First-principles data

Q: What does r²SCAN+rVV10 give for a neutral chromium-on-lanthanum antisite defect (Cr_La) in CrLaF6 in Fm-3m (periodic cell with 32 atoms)?
A: The calculated widest gap near the Fermi level is 1.446 eV and the calculated gap between filled and empty levels is 1.446 eV.

Experimentally, NdN (Fm-3m) has an ordered moment of 2.69 μB (for Nd, by neutron diffraction, on a powder).
Task: estimate the LDA result for NaCl-type neodymium nitride.
Answer: density of states within about 0.2 eV of the Fermi level 4.803 states/eV per atom, mean Fermi velocity 0.462 10⁵ m/s, spin polarisation near the Fermi level 97.72 % and largest spin moment on one atom 2.868 μB